1. antiperovskite Ca₃NBi in Pm3̄m, no. 221: LDA (VWN) computed bandgap energy 0.31 eV
2. AgCuAl in P3m1, no. 156: GGA-PBEsol bulk modulus B 121 GPa
3. L12 Pd3Sn in Pm-3m: GGA-PBE cell volume per atom 16.5 Å^3/atom; vs measured: volume = 15.71 Å³/atom (diffraction)
4. δ-TiH2 in Fm-3m: WC density of electronic states g(E) within roughly 0.2 eV on either side of the Fermi level 0.579 states/eV per atom, ⟨vF⟩ 1.923 10⁵ m/s
5. Al₃In in Pm3̄m, no. 221: PET-OMAD-S (machine-learned potential) cell volume per atom 18.6 Å^3/atom
6. galena (PbS) in Fm-3m: PW91 cell volume per atom 26.9 Å^3/atom; vs measured: volume = 25.91 Å³/atom (150 K, diffraction)
7. HfTaNbC3 in I4mm: GGA-PBEsol (remark: without LO-TO splitting) ω_max(Γ) 648 cm^-1
8. GaAlSb₂ in R3̄m, no. 166: GGA-PBEsol lowest zone-center optical phonon frequency (negative if imaginary) 79.74 cm^-1
9. MgGeP₂ in R3̄m, no. 166: GGA-PBE computed bandgap energy 0.00 eV; vs measured: MgGeP2 (sphalerite, F-43m): band gap = 2.0 eV
10. beta-cristobalite-type GeO2 in I-42d: GGA-PBEsol volumetric mass density 3.594 g/cm^3, c-axis lattice parameter 7.498 Å; vs measured: GeO2 (tetragonal, P42/mnm): density = 6.24 g/cm³
11. wurtzite ZnO in P63mc, -1% uniaxial strain along [0001]: GLLB-SC computed lowest direct bandgap 2.348 eV; vs measured: unstrained ZnO (wurtzite, P63mc): band gap = 3.37 eV
12. wurtzite AlN, uniaxial [11̄00] strain of +1.5%: MEAM (force field) E(ε) − E(0) 1.351 meV atom⁻¹, uniaxial stress σ (positive in tension) 2.685 GPa
13. Ir₂RhAg in P3m1, no. 156: PET-OMat-S (machine-learned potential) elastic tensor component C44 53.64 GPa, isotropic Poisson ratio (VRH) 0.317, vL (polycrystal) 4.475 km s⁻¹, polycrystalline transverse sound velocity 2.315 km s⁻¹, Debye temperature ΘD from the average sound velocity 312.2 K
14. LiC in Immm: HSE06@PBE computed lowest direct bandgap 4.704 eV
15. alpha-Sn, (001) biaxial strain, ε = -1%: PET-OMAD-S (machine-learned potential) E(ε) − E(0) 1.306 meV atom⁻¹, average in-plane normal stress (+ tensile, − compressive) -0.587 GPa
16. hexagonal La₂O₂S, (0001) biaxial strain, ε = +0.8%: PBE+D3(BJ) cell volume per atom 19.8 Å^3/atom; vs measured: unstrained La2O2S (P-3m1): volume = 19.70 Å³/atom (diffraction)
17. hcp Zn in P63/mmc, -1.2% biaxial strain in the (0001) plane: PBEsol+D3(BJ) ⟨vF⟩ 14.22 10⁵ m/s, Drude ħω_p (rms average over x, y and z) 9.411 eV, Drude ħω_p (ab-plane component) 8.330 eV, c-axis unscreened plasma energy 11.27 eV, direction-averaged ρλ 8.937 10⁻¹⁶ Ω m², basal-plane ρλ 10.91 10⁻¹⁶ Ω m²; vs measured: unstrained Zn (P63/mmc): plasma energy = 10 eV
18. rock-salt KBr: GGA-PBEsol unit-cell parameter a 6.557 Å, volumetric mass density 2.804 g/cm^3, avg. NN distance rNN 3.278 Å, mean Br–neighbor distance (6 nearest neighbors) 3.278 Å; vs measured: a = 6.598 Å (fcc, 298 K), density = 2.75 g/cm³ (NaCl type, 293 K, X-ray)
19. rock-salt HfC in Fm3̄m, no. 225, uniaxial [001] strain of +1.5%: GGA-PBEsol lowest zone-center optical phonon frequency (negative if imaginary) 407.3 cm^-1, phonon-limited in-plane resistivity ρab at 300 K 13.81 μΩ-cm, e-ph resistivity at 300 K (I ∥ c) 14.93 μΩ-cm, electron-phonon coupling parameter 0.186, conduction-electron mean free path at 300 K 22.72 nm; vs measured: unstrained HfC (Fm-3m): resistivity = 37 μΩ cm (295 K, handbook value)
20. SrGaSiH in P3m1, no. 156: PW91 cell volume per atom 19.2 Å^3/atom; vs measured: volume = 19.00 Å³/atom (diffraction)
21. BaAlGeH in P3m1, no. 156: PBEsol on HSE06 bands + spin-orbit coupling hole mobility within the (001) plane at 300 K 200.2 cm2/V·s, hole mobility μh along [001] at 300 K 82.99 cm2/V·s, hole mobility along the stress direction at 300 K 82.99 cm2/V·s, average hole mobility perpendicular to the stress at 300 K 200.2 cm2/V·s
22. AlB2-type MgB2 in P6/mmm, +1.6% uniaxial strain along [0001]: GGA-PBEsol (remark: doubtful) ρ(300 K) 6.3 μΩ-cm; vs measured: unstrained MgB2 (P6/mmm): resistivity = 16 μΩ cm (single crystal, 270 K, approximate)
23. B2 RuAl in Pm-3m: r²SCAN ρ(300 K) 6.9 μΩ-cm; vs measured: resistivity = 14.3 μΩ cm (polycrystal, 300 K, van der Pauw)
24. B1 ScSe, uniaxial [110] strain of -0.75%: GGA-PBE density of electronic states g(E) within roughly 0.2 eV on either side of the Fermi level 0.638 states/eV per atom, ⟨vF⟩ 6.268 10⁵ m/s, Drude ħω_p (rms average over x, y and z) 5.835 eV, direction-averaged ρλ 9.646 10⁻¹⁶ Ω m², E(ε) − E(0) 0.289 meV atom⁻¹, uniaxial stress σ (positive in tension) -0.562 GPa
25. γ-TiAl, at p = 10 GPa: r²SCAN density of electronic states g(E) within roughly 0.2 eV on either side of the Fermi level 0.752 states/eV per atom, ⟨vF⟩ 4.275 10⁵ m/s, Drude ħω_p (rms average over x, y and z) 5.264 eV, Drude ħω_p (ab-plane component) 5.443 eV, c-axis unscreened plasma energy 4.885 eV, direction-averaged ρλ 8.545 10⁻¹⁶ Ω m²
26. cubic BAs in F4̄3m, no. 216, uniaxial [111] strain of +2.4%: PET-MAD-S 1.6 (machine-learned potential) (remark: without LO-TO splitting) ω_max(Γ) 671 cm^-1; vs measured: unstrained BAs (zinc blende, F-43m): highest zone-centre phonon = 698 cm⁻¹ (single crystal, 294 K, Raman spectroscopy)
27. MgSiSe₃ in R3̄, no. 148: GGA-PBEsol bulk modulus B 67 GPa
28. β-tin Si in I4₁/amd, no. 141: GFN1-xTB (tight binding) density of electronic states g(E) within roughly 0.2 eV on either side of the Fermi level 0.524 states/eV per atom, ⟨vF⟩ 8.160 10⁵ m/s, relative energy (diamond lattice taken as zero) 398.5 meV atom⁻¹
29. GaAl₃As₄ in I4̄2m, no. 121: PET-OMat-S (machine-learned potential) lattice thermal conductivity at 300 K, averaged over x, y and z 35.87 W/mK, 300 K lattice thermal conductivity (LTC) transverse to the c axis 36.60 W/mK, c-axis phonon thermal conductivity κph at T = 300 K 34.39 W/mK, lattice thermal conductivity (κxx + κyy + κzz)/3 at 300 K with one isotope per element 36.26 W/mK
30. WAlC2 in P3m1: GGA-PBEsol ΔEf 0.35 eV/atom
31. orthorhombic BaCl₂ in Pnma, no. 62: GGA-PBEsol (remark: without LO-TO splitting) ω_max(Γ) 205 cm^-1
32. B2NAs in P-4m2, -1% biaxial strain in the (100) plane: GGA-PBEsol VRH shear modulus G 179.4 GPa, VRH Young's modulus 422.9 GPa, E(ε) − E(0) 3.140 meV atom⁻¹, average in-plane normal stress (+ tensile, − compressive) -5.263 GPa, isotropic Poisson ratio (VRH) 0.179, vL (polycrystal) 9.649 km s⁻¹